{"formula": "AcBO3", "sg": "Pnma", "xc": "r2SCAN", "V/N [Å³ per atom]": 14}
{"formula": "SmSI", "sg": "R-3m, #166", "experiment": "volume 32.42 Å³/atom (diffraction)", "xc": "rev-vdW-DF2", "V/N [Å³ per atom]": 33}